crystal, space group, case, experiment, functional, remark, computed bandgap energy [eV]
CaCo2Si2, -, "(100)-oriented film, about 10 Å thick, with Pd for the outermost Co", -, PBEsol, -, 0.0
SrPt2In2, No. 12, -, -, HSE06, -, 0.0
triclinic TlSbS2, -, "(001) surface, 11.2 Å film", "bulk TlSbS2 (P-1): band gap 1.54 eV (300 K, indirect, electroabsorption)", r2SCAN+SOC, -, 1.8
Sc4TiAs5, No. 87, -, -, HSE06, -, 0.0
PbZn3SSe3, Pmm2, -, -, DD-r2SCANH, -, 1.6
Pb4SSe2Te, No. 123, "(110) surface, 12.3 Å film", -, HSE06, -, 1.2
YScAuAg, -, "(110)-oriented film, about 10 Å thick, with Mg for the outermost Ag", -, LDA, -, 0.0
HgSe, No. 31, "(100) surface, 15.8 Å film", bulk HgSe (F-43m): band gap 0.0 eV (zero-gap material), HSE06, -, 0.9
Rh2Ni, No. 164, "(10-10) surface, 4.6 Å film", -, PBEsol, -, 0.0
V2CdCl6, No. 12, "two-dimensional structure, 2 layers", -, HSE06, not the ground state, 3.5
2H-CdI2, -, "two-dimensional structure, 2 layers", "CdI2 (P-3m1): band gap 3.48 eV (an indirect gap, at 77 K, by optical absorption, on a single crystal)", r2SCAN+rVV10, -, 2.8
Zn2In4Se5S3, No. 6, -, -, HSE06+D3(BJ), -, 0.8
Ta8Nb3, No. 12, -, -, HISS, -, 0.0
V2Al3, No. 213, "(001) surface, 6.6 Å film", -, r2SCAN, -, 0.0
Ta4CN, C2/m, "(010) surface, 7.7 Å film", -, r2SCAN, -, 0.0
Zn2CdTe3, No. 36, "(100) surface, 13.1 Å film", -, HISS, -, 2.9
orthorhombic AgInS2, -, -, "band gap 1.94 eV (powder, diffuse reflectance)", HSE06, -, 1.7
HfSSe, No. 8, "two-dimensional structure, 1 layer", -, HISS+SOC, -, 1.8
Sn2S3Se, No. 8, -, -, r2SCAN, -, 1.4
RbNaHg2Br6, R-3, "(11-20) surface, 14.2 Å film", -, HSE06, "doubtful: the cells may differ in a second way, such as a distortion that only some of them made, so their differences needn't come from the stated change", 3.6
Sr2AuSb, No. 225, -, -, HSE06, -, 0.9
YBiMo2N6, No. 15, -, -, MN15-L, -, 1.7
ZrWCoSi2, No. 119, "(100) surface, 7.5 Å film", -, HISS, -, 0.0
Cu4In, No. 74, -, -, r2SCAN, -, 0.0